DFT results

Formula  Symmetry  Case  Method  Remark  Result  experiment
tetragonal lanthanum rhodium phosphide LaRhP  #109  -  vdW-DF-cx  -  density of states within about 0.2 eV of the Fermi level 0.548 states/eV per atom  -
rhombohedral titanium boride Ti2B  #160  -  DFT (LDA)  -  density of states within about 0.2 eV of the Fermi level 0.777 states/eV per atom  -
tetragonal Ta2VC2Si  #107  -  DFT-PBEsol  -  density of states within about 0.2 eV of the Fermi level 0.425 states/eV per atom; shear modulus (Hill average) 113.7 GPa; Young's modulus (Hill average) 289.3 GPa; elastic constant C11 427.2 GPa; elastic constant C12 186.4 GPa; elastic constant C13 81.79 GPa  -
tetragonal TiPd3 intermetallic  #139  -  LDA (VWN)  -  density of states within about 0.2 eV of the Fermi level 0.550 states/eV per atom; mean Fermi velocity 3.410 10⁵ m/s  -
tetragonal strontium silver platinum silicide SrAgPtSi2  #119  -  r²SCAN+SOC  -  density of states within about 0.2 eV of the Fermi level 0.436 states/eV per atom  -
TiNbSnC  P-3m1  -  DFT-HSE06  -  density of states within about 0.2 eV of the Fermi level 0.350 states/eV per atom  -
FePd2Cu  P4/mmm  +0.75% uniaxial strain along [001]  DFT-HSE06  doubtful: the cells may be in different spin or electronic states, so their differences needn't come from the stated change  density of states within about 0.2 eV of the Fermi level 0.272 states/eV per atom; spin polarisation near the Fermi level -24.93 %; largest spin moment on one atom 3.551 μB; uniaxial stress, positive in tension 0.213 GPa  -
MnGa  P213  at 15 GPa  DFT (LDA)  -  density of states within about 0.2 eV of the Fermi level 0.930 states/eV per atom; spin polarisation near the Fermi level -15.86 %; largest spin moment on one atom 1.876 μB  -
Ru2Ga3  I4/mmm  -  PBEsol+SOC  doubtful  density of states within about 0.2 eV of the Fermi level 0.416 states/eV per atom  -
trigonal Hf4Al2CF  #164  lattice fixed to that of Hf4Al2CN  r²SCAN+rVV10  -  density of states within about 0.2 eV of the Fermi level 0.341 states/eV per atom  -
delta′-NbN  P63/mmc  -  BEEF-vdW  -  density of states within about 0.2 eV of the Fermi level 0.209 states/eV per atom; mean Fermi velocity 4.288 10⁵ m/s; Drude plasma energy (mean over directions) 3.123 eV; Drude plasma energy (in the basal plane) 2.934 eV; Drude plasma energy (along c) 3.471 eV; resistivity times mean free path, ρλ (mean over directions) 23.49 10⁻¹⁶ Ω m²  NbN (Fm-3m): plasma energy 10.6 eV (film, ellipsometry), plasma energy 7.17 eV (film, 295 K, Drude-Lorentz fit to published optical spectra), plasma energy 8.89 eV (film, Drude-Lorentz fit to a published dielectric function)
MnP-type NiGe  -  +2% strain along the [001] axis, no transverse cell relaxation  r²SCAN+rVV10  -  density of states within about 0.2 eV of the Fermi level 0.322 states/eV per atom; energy relative to the unstrained cell 3.101 meV/atom; uniaxial stress, positive in tension 3.668 GPa  -
hexagonal HfTaCSb  #187  -  optB86b-vdW  -  density of states within about 0.2 eV of the Fermi level 0.359 states/eV per atom  -
NbTi3C2Si2  Pmm2  -  DFT-PBEsol  -  density of states within about 0.2 eV of the Fermi level 0.660 states/eV per atom  -
orthorhombic HfSiC2  #31  -  optB88-vdW  -  density of states within about 0.2 eV of the Fermi level 0.160 states/eV per atom  -
V4ZnAlC2  P-6m2  on the lattice of V4AuAlC2  HISS  -  density of states within about 0.2 eV of the Fermi level 0.474 states/eV per atom  -